Calculations on MgZnF₄ (I4₁/amd, tetragonal) with DFT (PBE) yield a theoretical minimum direct band gap of 4.331 eV. Calculations on TiGeO₄ (Cmmm, orthorhombic) with PW91 yield a theoretical minimum direct band gap of 1.126 eV. With DFT (PBEsol), we obtain for SnTi₃O₈ (P-4, tetragonal) a theoretical minimum direct band gap of 3.678 eV. With LDA (VWN), we obtain for a 2D sheet of InSe a theoretical minimum direct band gap of 1.673 eV. Calculations on CaGeMoO₆ (P312, trigonal) (in the unit cell of SrGeMoO₆) with revPBE yield a theoretical minimum direct band gap of 2.048 eV. Calculations on WMoSSe₃ (Cm, monoclinic) ([010], [100] shear strain component = +3.6%) with GW (G₀W₀@PBEsol) (remark: doubtful: the k-points may have missed a band edge, or a crossing of bands) yield a theoretical minimum direct band gap of 1.625 eV. With HSE06@PBE, we obtain for CsKHCl (P4mm, tetragonal) a theoretical minimum direct band gap of 4.302 eV. Calculations on NaLi₂F₃ (P2/m, monoclinic) with DFT (PBE) yield a theoretical minimum direct band gap of 7.665 eV. Calculations on SnO₂ (C2/c, monoclinic) with HSE06@PBE yield a theoretical minimum direct band gap of 2.256 eV. When SnO2 (P42/mnm) is measured, the band gap is 3.5 eV (n-type electrode). Calculations on a 2D sheet of ZrSSe (biaxially strained in plane by +2%) with DFT (PBE) yield a theoretical minimum direct band gap of 1.274 eV. Calculations on PbSrHfTiO₆ (F-43m, cubic) with DFT (PBEsol) yield a theoretical minimum direct band gap of 2.593 eV. Calculations on BN (Fmm2, orthorhombic) with HSE06 hybrid DFT yield a theoretical minimum direct band gap of 5.911 eV. In experiments on BN (hexagonal (layered), P63/mmc), the smallest direct gap is 6.42 eV (film, 300 K, photocurrent excitation spectroscopy). With DFT (PBE), we obtain for Mg₃ZnO₄ (Cmmm, orthorhombic) a theoretical minimum direct band gap of 3.432 eV. With r2SCAN+D4, we obtain for Ga₃AlAs₄ (P3m1, trigonal) (under 4 GPa) a theoretical minimum direct band gap of 1.125 eV. In the lab, Ga0.75Al0.25As (alloy, F-43m) shows a band gap of 1.81 eV (film, 300 K, direct, reflectivity). With GW (G₀W₀@PBEsol), we obtain for rutile TiO₂ (uniaxial [100] strain of -1%) a theoretical minimum direct band gap of 3.370 eV. In the lab, unstrained TiO2 (rutile, P42/mnm) shows a smallest direct gap of 3.2 eV. With DFT (PBE), we obtain for Ca₂WMoO₈ (C2, monoclinic) (uniaxial [010] strain of -2.4%) a theoretical minimum direct band gap of 3.281 eV. Calculations on hexagonal La2O3 (P-3m1) (-0.5% biaxial strain in the (0001) plane) with HSE06 hybrid DFT yield a theoretical minimum direct band gap of 5.419 eV. Measurements on La2O3 (C-form, Ia-3) find an optical gap of 5.6 eV (film, onset of strong absorption, UV absorption edge). Calculations on Rb₄Pd₃Ni₃S₈ (C2, monoclinic) with DFT (PBE) yield a theoretical minimum direct band gap of 0.981 eV. With DFT-LDA, we obtain for Cd2ZnS2Se (P3m1) (+2.25% biaxial strain in the (0001) plane) a theoretical minimum direct band gap of 0.537 eV. Calculations on a 2D sheet of Sn₃GeO₄ with PBE+SOC yield a theoretical minimum direct band gap of 2.581 eV. Calculations on Mg₂ZnO₃ (P-3m1, trigonal) with HSE06@PBE yield a theoretical minimum direct band gap of 5.389 eV. Calculations on cubic perovskite PbTiO₃ (under 12 GPa) with MS2 yield a theoretical minimum direct band gap of 1.802 eV. With r2SCAN meta-GGA, we obtain for GaAl₃O₆ (R3, rhombohedral) ([1-100], [11-20] shear strain component = +2.25%) a theoretical minimum direct band gap of 5.356 eV. Experimentally, GaAl3O6 (alloy, R-3c) has a band gap of 7.88 eV (film, XPS energy-loss onset). With HSEsol, we obtain for MgSnN₂ (R3m, rhombohedral) (in the unit cell of MgGeN₂) a theoretical minimum direct band gap of 1.254 eV. When unstrained MgSnN2 (alloy, Fm-3m) is measured, the band gap is 2.3 eV. With HSE06@PBE, we obtain for Sr₂PtTeO₆ (C2/m, monoclinic) a theoretical minimum direct band gap of 4.034 eV. With DFT (PBEsol), we obtain for HfTiO₄ (C2/m, monoclinic) (under uniaxial strain of +3% in the [010] direction, other dimensions fixed) a theoretical minimum direct band gap of 2.969 eV. Calculations on Sr₂TiZrO₆ (P4/mmm, tetragonal) with r2SCAN meta-GGA yield a theoretical minimum direct band gap of 2.925 eV. Calculations on ZrTi₃O₈ (Pmmm, orthorhombic) with HSE06 hybrid DFT yield a theoretical minimum direct band gap of 3.301 eV. With HSE06 hybrid DFT, we obtain for Ga₂AlInAsP₃ (Cm, monoclinic) a theoretical minimum direct band gap of 2.268 eV. Calculations on Ba₂CaHf₃O₉ (Amm2, orthorhombic) with HSE06@PBE yield a theoretical minimum direct band gap of 5.681 eV. Calculations on AuScCl₄ (C2/m, monoclinic) with DFT (PBEsol) yield a theoretical minimum direct band gap of 1.096 eV. With DFT (PBEsol), we obtain for NaLiH2 (P4/mmm) (-2% biaxial strain in the (001) plane) a theoretical minimum direct band gap of 3.816 eV.